In the lab, unstrained MnSi (P213) shows a volume of 11.84 Å³/atom (diffraction). B20 MnSi (P213) (-0.5% biaxial strain in the (001) plane) was studied in PBE, where its mean atomic volume equals 11.5 Å3/atom.
Measurements on NaCl (Fm-3m) at ambient pressure find a volume of 22.19 Å³/atom (diffraction). NaCl (sodium chloride) (under 4 GPa) was studied in PBE, where its mean atomic volume equals 20.4 Å3/atom.
Zn2PCl (P3m1) ((0001)-plane biaxial strain: -1.2%) was studied in LDA, where its mean atomic volume equals 20.5 Å3/atom.
Cd2TiSnO6 (R3) was studied in PBEsol, where its mean atomic volume equals 12.4 Å3/atom.